DFT results

HSE06 predicts that Mg₇Cd₃Se₂S₈ [P3m1] has a calculated minimum direct energy gap of 2.08 eV.
HSE06 gives MgTlAs [P4/nmm] a calculated minimum direct energy gap of 1.00 eV.
HSE06 gives Na3Li3Lu4O9 [Cm] a calculated minimum direct energy gap of 4.71 eV, a ρ of 6.32 g/cm3 and an energy relative to competing phases of 49 meV atom⁻¹.
r2SCAN gives PbHfV₂O₈ [P1̄] a calculated minimum direct energy gap of 2.31 eV.
PBE0 gives Cs₂Rb₃KTa₂O₈ [R3] a calculated minimum direct energy gap of 5.67 eV, a ρ of 4.49 g/cm3 and an energy relative to competing phases of 23 meV atom⁻¹.
HSE06 gives SF₄ [Fdd2] a calculated minimum direct energy gap of 6.44 eV.
HSE06 gives Ba₃WO₆ [Fm3̄m] a calculated minimum direct energy gap of 4.13 eV.
HSE06 predicts that BeSi₂B₂ [Pnma] has a calculated minimum direct energy gap of 0.74 eV.
When SnO2 (P42/mnm) is measured, the band gap is 3.47 eV (298 K) and the band gap is 3.8 eV (rutile, powder, UV-vis-NIR diffuse reflectance). HSE06 gives cassiterite (SnO₂) a calculated minimum direct energy gap of 2.92 eV and a calculated Eg (with SOC) of 2.92 eV.
In the lab, Gd3Al5O12 (Ia-3d) shows an optical gap of 5.87 eV (garnet, UV/vis absorption). HSE06 predicts that Gd₃Al₅O₁₂ garnet has a calculated minimum direct energy gap of 5.99 eV.
HSE06 gives Li₃Ag₃PbBr₈ [R3m] a calculated minimum direct energy gap of 3.31 eV.
HSE06 gives CsGa₆Sb₇ [P2₁] a calculated minimum direct energy gap of 1.14 eV.